[HSE06] ordered AlP₀.₅Sb₀.₅ [Fdd2], ordered variant in I4̄: volume = 24.4 Å³/atom
[GFN1-xTB (tight binding)] NbPd7 [Fm-3m], at 3 GPa: volume = 15.4 Å³/atom
[PBEsol] intermetallic AuAg₂InSn₄ [P3̄m1]: volume = 23.8 Å³/atom
[PET-OMat-S (machine-learned potential)] intermetallic AlCo₂ [Fd3̄m]: volume = 12.2 Å³/atom
[HSE06] intermetallic Mg₇Tl [P6̄m2]: volume = 22.9 Å³/atom
[vdW-DF2] intermetallic LaNiAl [P6̄2m]: volume = 22.0 Å³/atom
[r2SCAN-L] intermetallic Hf₅Ta [P6̄2m]: volume = 21.6 Å³/atom
[r2SCAN] K2Hf2O5 [C2/m]: volume = 17.9 Å³/atom
[PET-OMAD-S (machine-learned potential)] intermetallic RuPt₃ [P4/nmm], pressure: 2.5 GPa: volume = 14.4 Å³/atom
[PBEsol] perovskite lanthanum titanium trioxide [Pnma], under uniaxial strain of -0.8% in the [001] direction: volume = 12.0 Å³/atom [measured: unstrained LaTiO3 (Pnma): volume 12.52 Å³/atom (diffraction)]
[LDA] N [P63/mmc], at 0.5 GPa: volume = 16.6 Å³/atom
[r2SCAN+D3(BJ)] TaW₃S₅Te₃ [P3m1], -1.5% equibiaxial strain in (0001): volume = 20.4 Å³/atom
[r2SCAN] Zr6FeHg5 [Immm]: volume = 20.6 Å³/atom
[PBEsol] intermetallic La₈IrRuZn₆ [Cmmm], pressure: 2 GPa: volume = 23.5 Å³/atom
[MACE-MPA-0 (machine-learned potential)] intermetallic Ba₂Au₄Zn₃Ga [P4̄m2], +4.5% equibiaxial strain in (001): volume = 24.4 Å³/atom
[SevenNet-0 (machine-learned potential)] PbSnS3 [Pm-3m], at 12 GPa: volume = 22.0 Å³/atom